Simulation summary

Sb₂TaTi₅ [P4̄m2] / MACE-MPA-0 (machine-learned potential) / elastic constant C44 40.29 GPa / polycrystalline Poisson's ratio ν (Hill average) 0.338 / aggregate compressional wave velocity V_P 5.271 km s⁻¹ / transverse sound velocity v_t of the polycrystalline aggregate 2.607 km s⁻¹ / elastic-constant Debye temperature T_D 335.0 K
Br₄InOW [C2/m], -1.5% biaxial strain parallel to (100) / rev-vdW-DF2 / length of lattice vector a 13.03 Å / b-axis length 3.751 Å / c-axis length 7.599 Å / ρ 5.946 g/cc / average nearest-neighbor distance 2.446 Å / min. W–1NN distance 1.876 Å
AgMnPd₂ [P4/mmm], at 16 GPa / TASK / total magnetic moment per atom 1.15 μB/atom
MoSe₄Te₄W₃ [Cm], under uniaxial strain of +1% in the [100] direction / r²SCAN+D3(BJ) / strain-induced change in total energy 0.234 meV atom⁻¹ / axial stress under uniaxial loading (tensile positive) 0.403 GPa
Cd₃Hg₂S₃Te₂ [I4̄m2], under uniaxial strain of -1.2% in the [001] direction / r2SCAN / strain-induced change in total energy 0.327 meV atom⁻¹ / axial stress under uniaxial loading (tensile positive) -0.258 GPa
CaCuBi [F-43m] / PET-OMat-S (machine-learned potential) / volume 25.1 Å^3/atom
Re₂S₇SeTi₂ [P3m1], at 2 GPa / rev-vdW-DF2 / N(E) within ~0.4 eV of E_F 0.660 states/eV per atom / spin polarization near the Fermi level 1.54 % / max. atomic spin moment m_s 0.228 μB
Al₂Co₃Ga [I4/mmm], I4/mmm-ordered, unlike-pair fraction 67% / SevenNet-0 (machine-learned potential) / compression modulus 188 GPa
GaLuO₃ [Pm3̄m] / MACE-MPA-0 (machine-learned potential) / wavenumber of the lowest-lying optical phonon at the Brillouin zone centre (negative if imaginary) -178.7 cm^-1
LaAu6Si2 [P4/mmm] / rev-vdW-DF2+U / N(E) within ~0.2 eV of E_F 0.356 states/eV per atom
Br₅Rb₂STa [I4mm] / HSE06 / calculated VBM–CBM gap 2.86 eV
AgCsF₆ [R3̄] / r²SCAN+rVV10+SOC / volume 16.6 Å^3/atom
Cs3RbPd2H4 [Amm2] / HSE12 / calculated VBM–CBM gap 2.08 eV
GaIn₂Zr₃ [P4/mmm], under uniaxial strain of -2.25% in the [100] direction / HSE06 / calculated VBM–CBM gap 0.00 eV
chalcopyrite CdGeP2 [I-42d], +1.5% biaxial strain in the (001) plane / HSE06 / volume 22.8 Å^3/atom [observed: unstrained CdGeP2 (I-42d): volume = 22.15 Å³/atom (diffraction)]
CdFO₂Sb [P2₁/m] / SevenNet-l3i5+D3(BJ) (machine-learned potential) (remark: without LO-TO splitting) / highest-frequency Γ mode without LO–TO splitting 637 cm^-1